DFT results

We ran PBEsol on cubic zirconium(IV) oxide (at 3 GPa) and found that its electron effective mass is 0.75 m_e.
When an atomically thin sheet of Sc2SeTe2 is calculated with PBEsol (remark: doubtful), the electron affinity is 4.7 eV.
When Ge2V2Te5 (P-3m1) (P-3m1 order with 0% unlike pairs) is calculated with vdW-DF-C09, the largest spin moment on one atom is 2.897 μB.
When tetragonal Sr3CuFe2O6 (#123) (biaxially strained by +1.6% in the (001) plane) is calculated with PBEsol, the strain normal to the (001) plane is -1.372 %.
We ran PBE on rhombohedral ordered Ta0.4Nb0.6C (#166) and found that its volume is 11 Å³/atom.
When monoclinic ordered W0.25Mo0.75 (#12) (chemically ordered, Immm) is calculated with PBEsol, the density of states within about 0.4 eV of the Fermi level is 0.607 states/eV per atom and the energy relative to the P2/m order is -2.247 meV/atom.
When MnFeCoNi (Pmm2) is calculated with r2SCAN (remark: doubtful: it includes the strain energy of another functional's geometry), the formation energy is 0.1 eV/atom.
When orthorhombic Cs2Ni6O7 (#58) is calculated with PBE+U, the calculated gap between filled and empty bands at the mesh's k-points, which can be wider than the band gap (0 if under 0.1 eV) is 1.78 eV.
When fluorite-type tin(IV) oxide is calculated with r2SCAN, the calculated smallest direct gap is 2.275 eV. Experimentally, SnO2 (P42/mnm) has a band gap of 3.5 eV (n-type electrode).
We ran PBE on hexagonal MoAsBr (#187) and found that its calculated band gap is 0.0 eV.
When double perovskite Ba2NaReO6 (at the lattice parameters of Ba2InReO6) is calculated with PBE, the mean distance to the nearest neighbour is 2.138 Å and the mean distance from the Na site to its 6 nearest neighbours is 2.271 Å.
We ran MACE-MPA-0+D3(BJ) (machine-learned potential) on CuPt-type In0.5Ga0.5P (biaxially strained by +0.75% in the (0001) plane) (remark: without LO-TO splitting) and found that its highest zone-center phonon is 352 cm-1. Experimentally, unstrained In0.5Ga0.5P (alloy, F-43m) has a highest zone-centre phonon of 372 cm⁻¹ (infrared transmission).
When Lu2CH2 (I-4m2) (on the lattice of Y2CH2) is calculated with mBJ, the electron effective mass is 2.08 m_e.
We ran PBE on HfZrMoNb2N5 (Imm2) and found that its density of states within about 0.2 eV of the Fermi level is 0.369 states/eV per atom.
We ran PBE+D3(BJ) on monoclinic ordered MoS1.75Se0.25 (#6) and found that its shortest distance from Se to its first shell of neighbours is 2.520 Å and its longest distance from Se to its first shell of neighbours is 2.522 Å.
When rhombohedral ordered HgS0.6Se0.4 (#160) is calculated with Stillinger-Weber (force field), the shear modulus (Hill average) is 21.84 GPa, the Young's modulus (Hill average) is 58.55 GPa, the Poisson's ratio (Hill average) is 0.341, the longitudinal speed of sound in a polycrystal is 3.371 km/s, the transverse speed of sound in a polycrystal is 1.658 km/s and the elastic Debye temperature is 186.4 K.